{"compound": "AgPd2Sn", "space_group": "F-43m", "method": "PET-OMAD-S (machine-learned potential)", "volume [Å³ per atom]": 16.4}
{"compound": "B2 iron monoaluminide", "system": "uniaxial strain ∥ [001]: +2%, transverse dimensions constant", "method": "MACE-MPA-0 (machine-learned potential)", "energy relative to the unstrained cell [meV/atom]": 2.486, "uniaxial stress, positive in tension [GPa]": 3.175}
{"compound": "1T-tin diselenide", "system": "uniaxial strain ∥ [1-100]: -2.25%, transverse dimensions constant", "method": "LDA", "energy relative to the unstrained cell [meV/atom]": 4.777, "uniaxial stress, positive in tension [GPa]": -2.661}
{"compound": "spinel cadmium chromium sulfide", "space_group": "Fd-3m", "method": "PET-OMat-S (machine-learned potential)", "lowest optical phonon at the zone centre (negative if imaginary) [cm⁻¹]": 81.74}
{"compound": "HfTi4Se10", "space_group": "P-3m1", "system": "-1.2% biaxial strain parallel to (0001)", "method": "PBE+D3(BJ)", "lattice constant a [Å]": 3.491, "lattice constant c [Å]": 29.57, "density [g/cm³]": 6.168, "mean distance to the nearest neighbour [Å]": 2.560, "shortest distance from Ti to its first shell of neighbours [Å]": 2.542, "longest distance from Ti to its first shell of neighbours [Å]": 2.543}
{"compound": "cubic perovskite silver niobate", "system": "lattice fixed to that of NaNbO3", "method": "GGA-PBE", "electron effective mass [electron masses]": 0.39}
{"compound": "SnWSeTe3", "space_group": "P3m1", "method": "LDA", "density of states within about 0.2 eV of the Fermi level [states/eV per atom]": 0.380}
{"compound": "Hf3Zr2C5", "space_group": "R-3m", "system": "-1% uniaxial strain along [0001]", "method": "GGA-PBEsol", "mean transverse strain [%]": 0.228}
{"compound": "Co2PtNi9", "space_group": "P4/mmm", "method": "GGA-PBE", "magnetic moment [μB per atom]": 0.80}
{"compound": "hexagonal rubidium magnesium fluoride", "system": "under biaxial strain of +2.4% in the (0001) plane, other dimensions fixed", "method": "GGA-PBEsol", "calculated smallest direct gap [eV]": 6.511}
{"compound": "KLaRu2O6", "space_group": "I-42m", "system": "-0.75% biaxial strain parallel to (001)", "method": "LAK", "magnetic moment [μB per atom]": 0.40}
{"compound": "Ta3NbO10", "space_group": "Pmm2", "system": "+4.5% uniaxial deformation along [001]", "method": "r²SCAN", "lattice constant a [Å]": 3.804, "lattice constant b [Å]": 7.194, "lattice constant c [Å]": 6.481, "density [g/cm³]": 7.449, "mean distance to the nearest neighbour [Å]": 1.920, "shortest distance from Ta to its first shell of neighbours [Å]": 1.903}
{"compound": "K2OsBr6", "space_group": "Fm-3m", "system": "+1% uniaxial strain along [001]", "method": "GGA-PBEsol", "volume [Å³ per atom]": 29.6, "lab value": "unstrained K2OsBr6 (Fm-3m): volume 30.35 Å³/atom (diffraction)"}
{"compound": "SrAg2Si2", "space_group": "I4/mmm", "method": "PET-OMAD-S (machine-learned potential)", "volume [Å³ per atom]": 19.5, "lab value": "volume 20.11 Å³/atom (diffraction)"}
{"compound": "WNb6", "space_group": "Fmmm", "system": "uniaxial strain ∥ [100]: +2.4%, transverse dimensions constant", "method": "GGA-PBEsol", "density of states within about 0.2 eV of the Fermi level [states/eV per atom]": 1.214, "energy relative to the unstrained cell [meV/atom]": 7.854, "uniaxial stress, positive in tension [GPa]": 6.827}
{"compound": "LaYAl2O6", "space_group": "I-42m", "system": "-0.8% uniaxial deformation along [100]", "method": "GGA-PBEsol", "energy relative to the unstrained cell [meV/atom]": 0.680, "uniaxial stress, positive in tension [GPa]": -2.516}
{"compound": "Ag4AlVO6", "space_group": "F222", "method": "GGA-PBE", "volume [Å³ per atom]": 12.4}
{"compound": "HfTiS2Se2", "system": "sheet", "method": "GGA-PBEsol", "electron affinity [eV]": 5.46}
{"compound": "TiV3O8", "space_group": "Cm", "system": "-3.6% biaxial strain in the (001) plane", "method": "LDA", "density of states within about 0.4 eV of the Fermi level [states/eV per atom]": 0.429, "spin polarisation near the Fermi level [%]": 72.90, "largest spin moment on one atom [μB]": 1.100}
{"compound": "monoclinic LaTaO4", "space_group": "P21/c", "system": "+1% uniaxial strain along [010], other dimensions held", "method": "LDA", "remark": "doubtful", "electron effective mass [electron masses]": 0.93}
{"compound": "Ga2AsBi", "space_group": "P-4m2", "system": "-2.25% biaxial strain parallel to (110)", "method": "AM05", "energy relative to the unstrained cell [meV/atom]": 7.207, "mean in-plane stress, positive in tension [GPa]": -1.948}
{"compound": "NbWS4", "space_group": "Cm", "method": "optB88-vdW", "volume [Å³ per atom]": 19.0}
{"compound": "PbSn", "space_group": "I-4m2", "system": "at 2 GPa", "method": "r²SCAN", "calculated band gap [eV]": 0.00}
{"compound": "8H-zinc sulphide", "system": "under biaxial strain of -3% in the (0001) plane, other dimensions fixed", "method": "GGA-PBE", "calculated smallest direct gap [eV]": 2.210, "lab value": "unstrained ZnS (8H, P63mc): band gap 3.83 eV"}